{"compound": "hcp yttrium", "space_group": "P63/mmc", "method": "DFT (PBE)", "V/N [A^3/atom]": 32.9, "measured": "volume 33.18 Å³/atom (diffraction)"}
{"compound": "ordered NbMoS2.5Se1.5", "system": "nanosheet, +3% biaxial strain in its plane", "method": "DFT (PBE)", "average nearest-neighbor distance [Å]": 2.482, "thickness d from the bottommost to the topmost atom [Å]": 3.402, "shortest bond length from Mo to its first coordination sphere [Å]": 2.432, "maximum distance from Mo to its first-shell neighbors [Å]": 2.586}
{"compound": "ordered In0.25Ga0.25Al0.5N", "space_group": "Pmm2", "method": "PET-OMAD-S (machine-learned potential)", "E_form [eV atom⁻¹]": -0.67}
{"compound": "cubic strontium stannate", "method": "WC", "V/N [A^3/atom]": 13.4, "measured": "SrSnO3 (Pnma): volume 13.13 Å³/atom (diffraction)"}
{"compound": "ordered Si2.25Ge0.75N4", "space_group": "P1", "system": "-1.5% biaxial strain in the (100) plane, other dimensions held", "method": "DFT (PBE)", "total (electronic + ionic) dielectric constant": 8.6}
{"compound": "intermetallic MoRu", "space_group": "P-6m2", "method": "DFT (PBE)", "V/N [A^3/atom]": 14.8}
{"compound": "Zr3CN2", "space_group": "C2/m", "method": "DFT (PBEsol)", "N(E) within ~0.4 eV of E_F [states/eV per atom]": 0.276}
{"compound": "Al2NP", "space_group": "R3m", "method": "r2SCAN meta-GGA", "V/N [A^3/atom]": 15.0}
{"compound": "strontium hafnate", "space_group": "R3m", "method": "PET-OMAD-S (machine-learned potential)", "total-energy difference E − E_P4mm [meV atom⁻¹]": 0.01}
{"compound": "lead hafnate", "space_group": "Amm2", "system": "+2.4% biaxial strain in the (100) plane, other dimensions held", "method": "r2SCAN meta-GGA", "reciprocal of the direction-averaged inverse hole effective mass [m₀]": 0.631, "strain energy per atom [meV atom⁻¹]": 15.78, "average in-plane stress (tensile positive) [GPa]": 7.104}
{"compound": "magnesium metastannate", "space_group": "Pm-3m", "method": "DFT (PBEsol)", "E_form [eV atom⁻¹]": -1.56}
{"compound": "intermetallic Au3In", "space_group": "Cmmm", "method": "r2SCAN meta-GGA", "remark": "doubtful: it includes the strain energy of another functional's geometry", "E_form [eV atom⁻¹]": 0.04}
{"compound": "MoSeTe", "system": "nanosheet", "method": "DFT (PBEsol)", "E_vac − E_F [eV]": 4.60}
{"compound": "intermetallic Au5Pd3Sn8", "space_group": "P-3m1", "system": "+1.5% biaxial strain in the (0001) plane, other dimensions held", "method": "r2SCAN meta-GGA", "N(E) within ~0.4 eV of E_F [states/eV per atom]": 0.379, "strain energy per atom [meV atom⁻¹]": 6.228, "average in-plane stress (tensile positive) [GPa]": 2.948}
{"compound": "IGZO", "space_group": "R3m", "system": "-1.5% uniaxial strain along [0001]", "method": "DFT-LDA", "strain energy per atom [meV atom⁻¹]": 1.550, "stress along the uniaxial loading direction (positive for tension) [GPa]": -2.868}
{"compound": "YFe2Co2Ge2", "space_group": "Pnnm", "method": "DFT (PBE)", "E_form [eV atom⁻¹]": -0.36}
{"compound": "chalcopyrite copper indium diselenide", "system": "-1.5% biaxial strain in the (001) plane", "method": "DFT (PBEsol)", "V/N [A^3/atom]": 23.9, "measured": "unstrained CuInSe2 (I-42d): volume 24.30 Å³/atom (293 K, diffraction)"}
{"compound": "MnBi", "space_group": "P63/mmc", "system": "+2.4% biaxial strain in the (0001) plane", "method": "DFT (PBEsol)", "N(E) within ~0.2 eV of E_F [states/eV per atom]": 0.490, "average electron speed at the Fermi level [10⁵ m/s]": 5.372, "near-E_F spin polarization [%]": 11.03, "maximum spin magnetic moment on a single atom [Bohr magnetons]": 3.313, "average in-plane stress (tensile positive) [GPa]": 2.711, "measured": "unstrained MnBi (P63/mmc): ordered moment 3.5 μB (single crystal, for Mn, 300 K, single-crystal neutron diffraction)"}
{"compound": "zinc-blende mercury telluride", "method": "PBEsol+D3(BJ)", "computed bandgap [eV]": 0.00, "measured": "band gap 0.0 eV (zincblende, 298 K, zero-gap, direct)"}
{"compound": "zirconium molybdenum nitride ZrMoN2", "space_group": "P-6m2", "system": "+1% biaxial strain in the (0001) plane", "method": "DFT (PBEsol)", "N(E) within ~0.2 eV of E_F [states/eV per atom]": 0.442, "average electron speed at the Fermi level [10⁵ m/s]": 4.646, "strain energy per atom [meV atom⁻¹]": 4.147, "average in-plane stress (tensile positive) [GPa]": 5.120}
{"compound": "ordered HgS0.25Te0.75", "space_group": "P-4m2", "method": "PET-MAD-S 1.6 (machine-learned potential)", "C44 [GPa]": 16.33, "polycrystalline Poisson's ratio ν (Hill average)": 0.374, "isotropic aggregate V_P [km s⁻¹]": 2.725, "v_t (polycrystal) [km s⁻¹]": 1.221, "θ_D from the mean sound velocity [K]": 127.8}
{"compound": "Ca2TiNbSe6", "space_group": "P-3m1", "method": "DFT (PBEsol)", "DOS at the Fermi level [states/eV per atom]": 0.188}
{"compound": "delafossite PtCoO2", "system": "-1.5% biaxial strain in the (0001) plane", "method": "DFT (PBE)", "computed bandgap [eV]": 0.00, "measured": "unstrained PtCoO2 (delafossite 3R, R-3m): band gap 0 eV (metallic, no gap)"}
{"compound": "ordered Hf0.4Zr0.2Ti0.4O2", "space_group": "R3m", "method": "DFT (PBEsol)", "computed bandgap [eV]": 1.70}
{"compound": "YSc2InN4", "space_group": "P4mm", "method": "HSE06 hybrid DFT", "computed minimum direct band gap [eV]": 1.459}
{"compound": "ordered SrZr0.5Ti0.5O3", "space_group": "P4mm", "method": "DFT (PBE)", "total-energy difference E − E_P4/mmm [meV atom⁻¹]": -3.43}
{"compound": "intermetallic Ag4PdCuSn2", "space_group": "Pm", "system": "-1.5% biaxial strain in the (001) plane", "method": "r2SCAN meta-GGA", "N(E) within ~0.2 eV of E_F [states/eV per atom]": 0.291}
{"compound": "NbWS3Se", "space_group": "P3m1", "system": "-1% uniaxial strain along [11-20]", "method": "PBE+D3(BJ)", "V/N [A^3/atom]": 18.5}
{"compound": "ScAl5N6", "space_group": "R32", "method": "DFT-LDA", "V/N [A^3/atom]": 10.1}
{"compound": "Ga5AlN6", "space_group": "P3m1", "system": "-1.2% biaxial strain in the (10-10) plane", "method": "DFT (PBE)", "strain energy per atom [meV atom⁻¹]": 3.907, "average in-plane stress (tensile positive) [GPa]": -4.557}
{"compound": "hafnium zirconium tantalum oxide HfZr2TaO8", "space_group": "P-4m2", "system": "-3% biaxial strain in the (100) plane", "method": "DFT (PBEsol)", "remark": "doubtful", "N(E) within ~0.4 eV of E_F [states/eV per atom]": 0.292}
{"compound": "indium(I) bromide", "space_group": "Cmcm", "system": "-2% uniaxial strain along [100]", "method": "rev-vdW-DF2", "computed minimum direct band gap [eV]": 1.279, "measured": "unstrained InBr (Cmcm): smallest direct gap 2.33 eV (2 K, polarised reflection)"}